crystal  space group  observed  theory  enthalpy of formation [eV per atom]
KEuSiS$_{4}$  P2$_{1}$, monoclinic  -  RPBE  -1.24
bixbyite In2O3  Ia-3  formation enthalpy = -222.47 kcal/mol (298 K)  revPBE  -1.41
RbTbSe$_{2}$  R-3m, rhombohedral  -  PBEsol  -1.74
orthorhombic europic fluoride  -  formation enthalpy = -1584 kJ/mol  r²SCANh  -4.07
AlB2-type yttrium disilicide  -  -  rVV10  -0.42
cubic titanium(IV) bromide  -  formation enthalpy = -617.98 kJ/mol (298 K)  r²SCAN-L  -1.32
tetraindium tritelluride  Pnnm, orthorhombic  formation enthalpy = -235.5 kJ/mol (powder, 298.15 K, bomb calorimetry of the reaction with Te to InTe)  rev-vdW-DF2  -0.27
double perovskite Ba2CoWO6  -  -  r²SCAN+U  -2.63